Crystal & Space group & System & Method & Remark & Result & lab value \\
\hline
Al$_{2}$LaPt$_{2}$(112) surface & I4/mmm, #139 & - & r2SCAN meta-GGA & - & surface energy per unit area 1.29 J/m^2 & - \\
coesite (O$_{2}$Si) & C2/c, #15 & interstitial N atom (N$_{i}$) & the study of a defect (r2SCAN, against HSE06's band edges) & - & energy of formation of the defect with the Fermi energy at the gap centre, in the growth limit that favours it 5.80 eV; formation energy of the interstitial with the Fermi level at midgap, referenced to the pure element 4.77 eV & - \\
AgCa & Cmcm, #63 & - & r2SCAN meta-GGA & - & mean atomic volume 26.8 Å³ per atom & volume = 27.22 Å³/atom (diffraction) \\
CoPrSb$_{2}$ & P4/nmm, #129 & - & r2SCAN meta-GGA & 4f moments left out & largest local moment 1.41 μ_B; magnetization 0.00 T; spin polarization ratio at the Fermi energy (absolute value) 0.00 %; energy gain of the FM state over the most stable alternative spin configuration -16 meV per magnetic atom & - \\
AsCsPd & P2$_{1}$/c, #14 & - & r2SCAN meta-GGA & - & mean atomic volume 30.6 Å³ per atom & - \\
Sm3ErO6 & Ia-3 & - & DD-r2SCANH & 4f levels left out & calculated VBM–CBM gap 6.14 eV & - \\
HfReTa(011) surface & Imma, #74 & - & r2SCAN meta-GGA & - & E$_{vac}$ − E$_{F}$ 3.02 eV & - \\
Nb$_{2}$O$_{7}$Pb$_{2}$(010) surface & Cmc2$_{1}$, #36 & - & HSE06, as a correction to r2SCAN & - & depth of the HSE06 conduction band minimum below the vacuum level 3.43 eV; HSE06 E$_{vac}$ − E$_{VBM}$ at the most stable surface 7.25 eV & - \\
BaF$_{5}$Ga & P2$_{1}$2$_{1}$2$_{1}$, #19 & - & a fit to the RPA's screening (on r2SCAN's bands) & - & range-separation parameter of the model dielectric function 1.45 Å⁻¹ & - \\
CrF$_{40}$In$_{8}$Mg$_{7}$ & P$\bar{1}$, #2 & - & r2SCAN meta-GGA & - & bulk modulus 82 GPa & - \\
h-BN-type MgO & - & - & r2SCAN+rVV10 & - & magnetic moment 0.00 μB/atom & - \\
AgInTe$_{4}$Zn$_{2}$ & I$\bar{4}$2m, #121 & - & an optimally tuned hybrid (PBE-based) & - & tuned fraction of short-range exact exchange 32.2 %; spread Ω of the Wannier function used in the optimal tuning 3.45 Å² & - \\